Simulation summary

Li2RbPS4 (I-42m, tetragonal) by PET-OMat-S (machine-learned potential) -> atomic volume 23.0 Å³/atom
Ir5Pt (Cmmm), +1% biaxial strain in the (001) plane by HSE12s -> atomic volume 14.2 Å³/atom
Ta3NbS8 (R-3m) by rVV10 -> atomic volume 20.4 Å³/atom
YVS4 (P-1) by LDA -> atomic volume 22.2 Å³/atom
Cd2HgTe3 (cadmium mercury telluride) (Imm2, orthorhombic) by r²SCAN -> atomic volume 35.3 Å³/atom
NbO2 (niobium oxide) (Cm, monoclinic) by r2SCAN+D3(BJ) -> atomic volume 12.3 Å³/atom [observed: NbO2 (I41/a): volume = 11.59 Å³/atom (diffraction)]
Ag2CuVTe4 (silver copper vanadium telluride) (P-42m, tetragonal) by HISS -> atomic volume 31.6 Å³/atom
gupeiite (Fe3Si) by rMS-RPBEl -> atomic volume 10.8 Å³/atom [observed: volume = 11.24 Å³/atom (diffraction)]
trigonal Se, -0.8% isotropic strain within the (11-20) plane by rev-vdW-DF2 -> atomic volume 25.4 Å³/atom [observed: unstrained Se (P3121): volume = 26.10 Å³/atom (diffraction)]
Ti2Co2Al (Immm) by r2SCAN+rVV10 -> atomic volume 13.5 Å³/atom
Mg-Zn-In compound MgZnIn (P-62m, hexagonal) by r²SCAN -> atomic volume 19.9 Å³/atom
LiCaZn4Ga2Al2 (C222, orthorhombic) by PBEsol -> atomic volume 17.9 Å³/atom
LaPt2CuSi2 (lanthanum platinum copper silicide) (P-3m1, trigonal) by MACE-MPA-0 (machine-learned potential) -> atomic volume 17.9 Å³/atom
Cs2AuBr (P4/mmm) by LDA -> atomic volume 32.9 Å³/atom
HfZr3O8 (P2/m) by PET-OMat-S (machine-learned potential) -> atomic volume 13.0 Å³/atom
h-BN (P63/mmc), +1.2% uniaxial strain along [1-100] by GFN1-xTB (tight binding) -> atomic volume 9.4 Å³/atom [observed: unstrained BN (P63/mmc): volume = 9.04 Å³/atom (diffraction)]